When WVO4 (No. 109) (uniaxial [100] strain of +3%) is calculated with DFT-r2SCAN, the mean atomic volume is 11 Å³ per atom.
We ran TM on full-Heusler TiRu2Si (uniaxial [110] strain of +1%) and found that its mean atomic volume is 13 Å³ per atom.
When Cs2Ca2H2Cl3F (No. 12) is calculated with DFT-r2SCAN, the mean atomic volume is 26 Å³ per atom.
When FeCo4Pd2Pt3 (No. 25) (at p = 15 GPa) is calculated with DFT-PBEsol, the mean atomic volume is 12 Å³ per atom.
In experiments on C11H7N (P21), the volume is 10.20 Å³/atom (100 K, diffraction). We ran r2SCAN+D3(BJ) on C11H7N (P21) (remark: doubtful: the cell isn't fully relaxed) and found that its mean atomic volume is 10 Å³ per atom.
Experiment gives BaPuO3 (Pnma) a volume of 16.84 Å³/atom (diffraction). We ran PBEsol+U on BaPuO3 (No. 221) and found that its mean atomic volume is 17 Å³ per atom.
When HfRh5 (Cmmm) (at 4 GPa) is calculated with PET-OMAD-S (machine-learned potential), the mean atomic volume is 14 Å³ per atom.
We ran SevenNet-0 (machine-learned potential) on CoPt6Fe5 (No. 65) (at p = 2.5 GPa) and found that its mean atomic volume is 14 Å³ per atom.